Q: What does GGA-PBEsol give for NbPb2ScO6 (space group Pmm2) (-3% biaxial strain in the (010) plane, other dimensions held)?
A: The mean distance to the nearest neighbour is 2.023 Å, the shortest distance from O to its first shell of neighbours is 1.839 Å and the longest distance from O to its first shell of neighbours is 2.142 Å.

Task: estimate the HSE result for an atomically thin sheet of CrVCl6 (-1% uniaxial strain in its plane, at right angles to a shortest lattice vector).
Answer: electron affinity 4.95 eV

Task: estimate the PET-OMat-S (machine-learned potential) result for PbCdSTe (space group R3m).
Answer: shear modulus (Hill average) 15.27 GPa, Young's modulus (Hill average) 41.37 GPa, elastic constant C11 72.95 GPa, elastic constant C12 39.85 GPa, elastic constant C13 35.67 GPa and elastic constant C33 60.21 GPa

Task: estimate the SevenNet-0 (machine-learned potential) result for Ti3SnCGe3 (space group Cm) (remark: doubtful: it relaxed to a cell whose proportions differ from the given one's by over 8%).
Answer: volume 16.6 Å³/atom

Task: estimate the GGA-PBE result for Ge3N2 (space group R-3m).
Answer: density of states within about 0.2 eV of the Fermi level 0.299 states/eV per atom

Task: estimate the r²SCAN result for ZnCdSSe (space group Pm) (-1% uniaxial strain along [010]).
Answer: longest distance from Cd to its first shell of neighbours 2.636 Å and mean transverse strain 0.312 %

Task: estimate the WC result for AlScY2O6 (space group P-6m2) (at 9 GPa).
Answer: hole mass (harmonic mean over directions) 1.353 m_e

Q: What does GGA-PBEsol give for ordered In0.5Ga0.5Sb (space group P3m1)?
A: The formation energy is -0.06 eV/atom.

Task: estimate the GGA-PBE result for ordered Mg0.5Cd0.25Zn0.25Te (space group Cm).
Answer: electron effective mass 0.12 m_e

Q: What does GGA-PBE give for ordered K0.5Na0.5Co2Se2 (space group C2/m)?
A: The shortest distance from Co to its first shell of neighbours is 2.334 Å and the longest distance from Co to its first shell of neighbours is 2.363 Å.

Task: estimate the GGA-PBE result for Cu3NbSe2S2 (space group Cmm2) (+0.5% biaxial strain in the (001) plane).
Answer: volume 22.5 Å³/atom

Task: estimate the PBE+D4 result for cubic diamond (C) (+0.75% biaxial strain in the (111) plane).
Answer: calculated smallest direct gap 5.575 eV
As measured, unstrained C (diamond, Fd-3m) has a smallest direct gap of 7.0 eV (approximate, optical spectrum threshold).

Task: estimate the HSE result for MoVSSe3 (space group P3m1) (on the lattice of WMoSSe3) (remark: doubtful).
Answer: largest spin moment on one atom 1.256 μB

Q: What does CHGNet 0.3.0 (machine-learned potential) give for ferroelectric orthorhombic ZrO2 (-3% biaxial strain in the (001) plane)?
A: The volume is 11.4 Å³/atom.
In the lab, unstrained ZrO2 (Pca21) shows a volume of 11.28 Å³/atom (diffraction).

Task: estimate the r²SCAN result for Al2VO4F (space group P3_2).
Answer: magnetic moment 0.25 μB/atom

Q: What does GGA-PBE give for bcc Fe?
A: The magnetic moment is 2.23 μB/atom.
Experiment gives it a saturation moment per atom of 2.2 μB (bcc).